First-principles data

When trigonal MnCdAsI (P3m1) is calculated with PBEsol, the magnetic moment is 1.12 μB/atom.

When orthorhombic Sc2InN3 (Immm) is calculated with WC (remark: doubtful), the hole mass (harmonic mean over directions) is 0.544 m_e.

We ran EAM (force field) on Fe2Co3Pt3 (P-4m2) and found that its volume is 12.4 Å³/atom.

We ran LDA on an ultrathin sheet of GeSc2Se2Te2 (remark: doubtful) and found that its electron affinity is 5.24 eV.

We ran PET-OMat-S (machine-learned potential) on tetragonal NbW2CrAsP (P4mm) (1:1 superlattice) and found that its formation energy is -0.13 eV/atom.

We ran HSEsol on cubic LaAlO3 and found that its theoretical band gap is 4.79 eV. Experiment gives LaAlO3 (amorphous) a band gap of 5.6 eV.

When wurtzite GaSb is calculated with WC, the volume is 28.6 Å³/atom.

When ThBi3 (Pm-3m) is calculated with LDA (VWN), the density of states within about 0.4 eV of the Fermi level is 0.532 states/eV per atom.

When tetragonal KLiTe (P4/nmm) is calculated with PBEsol, the lattice constant a is 4.775 Å, the lattice constant c is 7.646 Å, the density is 3.308 g/cm³, the mean distance to the nearest neighbour is 3.060 Å and the mean distance from K to its 9 nearest neighbours is 3.521 Å. Experiment gives it a = 4.839 Å (Guinier X-ray powder diffraction).

When ideal β-cristobalite GeO2 is calculated with LDA, the volume is 20.5 Å³/atom. In experiments on GeO2 (P42/mnm), the volume is 9.26 Å³/atom (diffraction).

We ran rev-vdW-DF2 on Hf3Zr3AlSn (R3) (1 + 1 superlattice) (remark: doubtful: it includes the strain energy of another functional's geometry) and found that its formation energy is -0.25 eV/atom.

When DyIr3B2 (P6/mmm) is calculated with PBEsol, the theoretical band gap is 0.00 eV.

We ran r2SCAN+rVV10 on an ultrathin sheet of WSSe (two monolayers in the same orientation, sulfur above tungsten) (remark: doubtful) and found that its electron affinity is 3.36 eV.

We ran r2SCAN on cubic BaSrMnWO6 (F-43m) (1:1 superlattice) and found that its theoretical band gap is 0.31 eV.

When tetragonal ordered PbS0.5Se0.5 (P4/nmm) is calculated with PBEsol, the formation energy is -0.54 eV/atom.

When Ta4Nb2C3N3 (P-62m) (1 + 1 superlattice) is calculated with PBEsol, the formation energy is -0.84 eV/atom.

When rhombohedral ZnHfO3 (R-3c) is calculated with MACE-MPA-0 (machine-learned potential), the elastic constant C44 is 92.18 GPa, the highest zone-centre vibration of the computed cell is 723.2 cm⁻¹, the Poisson's ratio (Hill average) is 0.299, the longitudinal speed of sound in a polycrystal is 6.134 km/s, the transverse speed of sound in a polycrystal is 3.287 km/s and the elastic Debye temperature is 476.5 K.

When an ultrathin sheet of WSTe (two monolayers in the same orientation, sulfur above tungsten) is calculated with HSE06 (remark: doubtful), the ionization potential is 3.48 eV.

We ran PBEsol on B4 MgSe and found that its density is 3.279 g/cm³, its mean distance to the nearest neighbour is 2.569 Å, its lattice constant a is 4.220 Å, its lattice constant c is 6.783 Å and its mean distance from Mg to its 4 nearest neighbours is 2.571 Å. When it is measured, a = 4.145, c = 6.723 Å (hexagonal). When MgSe (rock salt, Fm-3m) is measured, the density is 4.21 g/cm³.

We ran rev-vdW-DF2 on a sheet of MoS2 (two layers, turned 180°, S over a hollow) and found that its theoretical smallest direct gap is 1.767 eV.

When trigonal EuCd2SbAs (P3m1) (1:1 superlattice) is calculated with PBE, the density is 6.829 g/cm³, the mean distance to the nearest neighbour is 2.903 Å, the lattice constant a is 4.650 Å, the lattice constant c is 7.446 Å, the mean distance from As to its 7 nearest neighbours is 2.965 Å and the mean distance from Sb to its 7 nearest neighbours is 3.078 Å.

When a sheet of MoSe2 is calculated with r2SCAN, the theoretical band gap is 1.64 eV.

When tetragonal ordered MnCuCdAl0.5In0.5 (P4mm) (1:1 superlattice) is calculated with PBEsol, the density of states within about 0.4 eV of the Fermi level is 0.507 states/eV per atom, the spin polarisation near the Fermi level is -23.53 % and the largest spin moment on one atom is 3.186 μB.

When orthorhombic ordered InP0.5As0.5 (Pmn21) is calculated with GFN1-xTB (tight binding), the volume is 27.3 Å³/atom.